First-principles data

DFT (PBEsol) predicts that Pb<sub>3</sub>Zn<sub>2</sub>Te<sub>5</sub> [R-3m] has an E<sub>f</sub> of -0.3 eV/atom.

hybrid DFT (HSE06) gives Sr5Bi2OSe [P4/mmm] an E<sub>f</sub> of -1.7 eV/atom.

DFT (r2SCAN) gives NbWCu₂Rh₂ [Imm2] an E<sub>f</sub> of 0.0 eV/atom.

hybrid DFT (HSE06) predicts that PbGe<sub>2</sub>SSe<sub>2</sub> [P3m1] (remark: doubtful: it includes the strain energy of another functional's geometry) has an E<sub>f</sub> of -0.3 eV/atom.

DFT (PBEsol) gives Zn<sub>7</sub>MgSe<sub>7</sub>Te [P3m1] an E<sub>f</sub> of -0.7 eV/atom.

DFT (r2SCAN) predicts that RuAlC [P2<sub>1</sub>/m] has an E<sub>f</sub> of 0.3 eV/atom.

PET-MAD-S 1.6 (machine-learned potential) predicts that InAl<sub>3</sub>BSb<sub>5</sub> [R3m] has an E<sub>f</sub> of 0.0 eV/atom.

optB86b-vdW predicts that UPdGa [P-62m] (remark: doubtful: it includes the strain energy of another functional's geometry) has an E<sub>f</sub> of -0.3 eV/atom.

DFT (PBEsol) gives VSn<sub>2</sub>PtSe<sub>8</sub> [P3m1] (remark: doubtful: it includes the strain energy of another functional's geometry) an E<sub>f</sub> of -0.4 eV/atom.

rev-vdW-DF2 gives NiV2S6 [C2/m] an E<sub>f</sub> of -0.8 eV/atom.

DFT (r2SCAN) gives GaBAs<sub>2</sub> [R3m] an E<sub>f</sub> of -0.1 eV/atom.

hybrid DFT (HSE06) gives Pb3LaSe4 [Cmmm] (remark: doubtful: it includes the strain energy of another functional's geometry) an E<sub>f</sub> of -1.0 eV/atom.

revTPSS predicts that Ga<sub>5</sub>NAs<sub>4</sub> [Imm2] (remark: doubtful: it includes the strain energy of another functional's geometry) has an E<sub>f</sub> of -0.2 eV/atom.

AM05 predicts that aurous oxide (Au<sub>2</sub>O) [Imma] (remark: doubtful: it relaxed to a cell whose proportions differ from the given one's by over 8%) has an E<sub>f</sub> of 0.4 eV/atom.

DFT (PBEsol) gives Ag<sub>2</sub>PbTe<sub>3</sub> [Cmc2<sub>1</sub>] an E<sub>f</sub> of 0.0 eV/atom.

PET-OMat-S (machine-learned potential) predicts that Ba<sub>4</sub>MgIn<sub>3</sub> [R-3m] has an E<sub>f</sub> of -0.3 eV/atom.

DFT (LDA) predicts that AlInS2 [R3m] has an E<sub>f</sub> of -0.9 eV/atom.

DFT (r2SCAN) predicts that Fe7InAl4 [P-3m1] has an E<sub>f</sub> of -0.1 eV/atom.

DFT (PBEsol) gives Co<sub>3</sub>Ru<sub>4</sub>Cu<sub>5</sub> [P3m1] an E<sub>f</sub> of 0.2 eV/atom.

rev-vdW-DF2 gives W2MoTe6 [C2/m] an E<sub>f</sub> of 0.0 eV/atom.

DFT (PBEsol) predicts that MgZrSc<sub>5</sub>Sn [Amm2] has an E<sub>f</sub> of -0.2 eV/atom.

vdW-DF2 gives SnIn<sub>4</sub>Te<sub>7</sub> [P-3m1] an E<sub>f</sub> of -0.2 eV/atom.

DFT (r2SCAN) predicts that WC [F-43m] has an E<sub>f</sub> of 0.5 eV/atom. Experimentally, WC (simple hexagonal metal sublattice, P-6m2) has a formation enthalpy of -41 kJ/mol (298 K).

DFT (PBEsol) predicts that Hf2AuAs4 [P-4m2] has an E<sub>f</sub> of -0.6 eV/atom.

DFT (r2SCAN) predicts that TiAlCo<sub>2</sub> [P4/mmm] has an E<sub>f</sub> of -0.5 eV/atom. Measurements on TiAlCo2 (Fm-3m) find a formation enthalpy of -220 kJ/mol (powder, 298 K, high-temperature direct synthesis calorimetry).

vdW-DF2 predicts that TiCu<sub>3</sub> [Fm-3m] (remark: doubtful: it includes the strain energy of another functional's geometry) has an E<sub>f</sub> of 0.0 eV/atom.

DFT (r2SCAN) gives Cu<sub>3</sub>Co<sub>2</sub>PtNi<sub>2</sub> [Fmmm] an E<sub>f</sub> of 0.0 eV/atom.

DFT (r2SCAN) predicts that USn [Pm-3m] has an E<sub>f</sub> of -0.2 eV/atom.

DFT (PBEsol) gives Pb<sub>7</sub>SiC<sub>4</sub> [P3m1] an E<sub>f</sub> of 0.9 eV/atom.

DFT (PBEsol) predicts that Ca<sub>4</sub>AgTiN<sub>2</sub> [Amm2] has an E<sub>f</sub> of -0.4 eV/atom.

optB86b-vdW gives SnPbSi4CGe5 [R3] (remark: doubtful: it includes the strain energy of another functional's geometry) an E<sub>f</sub> of 0.3 eV/atom.

r²SCAN+rVV10 predicts that Hf<sub>2</sub>TiSe<sub>6</sub> [C2/m] has an E<sub>f</sub> of -1.5 eV/atom.